First-principles data

strontium platinum oxide (Sr<sub>2</sub>Pt<sub>3</sub>O<sub>8</sub>) (space group R-3m) (spin-paired calculation) was studied in DFT-r2SCAN, where its volume equals 14.3 A^3/atom.

Within DFT-r2SCAN, lithium copper silicide (LiCu<sub>3</sub>Si) (space group Cmcm) is found to have a volume of 11.5 A^3/atom.

Within DFT-r2SCAN, cubic perovskite CaRbH<sub>3</sub> is found to have a volume of 18.4 A^3/atom. As measured, it has a volume of 18.80 Å³/atom (diffraction).

lanthanum rhodium palladium germanide (LaRhPdGe<sub>2</sub>) (space group P4/nmm) was studied in DFT-r2SCAN, where its volume equals 19.0 A^3/atom.